{"compound": "Ca3Al", "space_group": "Pm-3m", "method": "PET-OMat-S (machine-learned potential)", "elastic stiffness coefficient c44 [GPa]": 22.31, "Hill-averaged Poisson ratio": 0.312}
{"compound": "rhombohedral arsenic telluride", "method": "LDA", "volume per atom [Å^3/atom]": 26, "measured": "As2Te3 (C2/m): volume 28.47 Å³/atom (diffraction)"}